{"compound": "AuS2I", "space_group": "C222_1", "method": "rev-vdW-DF2", "wavenumber of the lowest-lying optical phonon at the Brillouin zone centre (negative if imaginary) [cm^-1]": 21.86}
{"compound": "CdLiRbF6", "space_group": "P312", "method": "DFT (PBEsol)", "atomic volume [Å³/atom]": 16.9}
{"compound": "B2 ZnLu", "method": "mBEEF", "atomic volume [Å³/atom]": 21.1, "expt.": "volume = 21.27 Å³/atom (diffraction)"}
{"compound": "wurtzite gallium(III) arsenide", "system": "under biaxial strain of -1.5% in the (11-20) plane", "method": "TPSSh", "calculated electronic band gap [eV]": 1.17, "expt.": "unstrained GaAs (F-43m): band gap = 1.42 eV (298 K, direct)"}